Compound	Symmetry	Case	Functional	Remark	Formation energy from the elements [eV atom⁻¹]	experimental value
ordered HgTe₀.₇₅Se₀.₂₅	P4̄3m	-	PBE+D3(BJ)	-	-0.14	-
titanium orthosilicate	I4̄m2	-	MACE-MPA-0 (machine-learned potential)	-	-3.04	-
Ba3Zn2Cd	P-3m1	-	DFT (LDA)	-	-0.19	-
WMoC	I4₁md	-	PET-OMat-S (machine-learned potential)	-	-0.01	-
LuRu₂Si₂	I4/mmm	-	optB88-vdW	-	-0.80	-
Ca₂AsI	R3̄m	-	DFT-PBEsol	-	-1.50	-
nickeline (NiAs)	P63/mmc	-	DFT-PBE	doubtful: it includes the strain energy of another functional's geometry	-0.26	formation enthalpy = -72 kJ/mol (hexagonal, 298 K)
NaLiCo2O4	R-3m	1 + 1 superlattice	DFT-PBE	-	-1.40	-
RbAg₃Br₄	Pm3̄m	-	DFT-PBE	-	-0.62	-
BeZnS₂	P3m1	-	rSCAN	-	-1.08	-
Zr₂RuB	P6₃/mmc	-	DFT-r2SCAN	-	-0.28	-
layered perovskite K₂MgF₄	-	-	DFT-r2SCAN	-	-3.43	-
Ga₂Ge	I4/mcm	-	SCAN	doubtful: it includes the strain energy of another functional's geometry	0.21	-
Sc2In	P63/mmc	-	RPBE	-	-0.37	-
ordered Cs₀.₇₅Rb₀.₂₅F	Pm3̄m	-	DFT-PBEsol	-	-2.67	-
TiSi2C3	I-4m2	-	DFT-PBE	doubtful: it includes the strain energy of another functional's geometry	-0.12	-
ordered LiZnAs₀.₇₅P₀.₂₅	P4̄3m	-	PET-OMAD-S (machine-learned potential)	-	-0.51	-
Zr₃NbN₄	Pm3̄m	-	DFT-PBEsol	-	-1.73	-
LuNi₂Ga₂	I4/mmm	-	DFT-r2SCAN	-	-0.55	-
ZrSiC₂	P3m1	-	MACE-MPA-0 (machine-learned potential)	-	0.04	-
defect chalcopyrite CdIn2Te4	I-4	-	PET-OMAD-S (machine-learned potential)	-	-0.32	-
silver indium telluride chalcopyrite	-	-	DFT-PBE	-	-0.25	formation enthalpy = -115.1 kJ/mol (powder, 298 K, solid-state EMF at 420-489 K)
LaRh2B2C	I4/mmm	-	PET-OMat-S (machine-learned potential)	-	-0.62	-
TiTaC₂	P4/mmm	-	PET-OMAD-S (machine-learned potential)	-	-0.89	-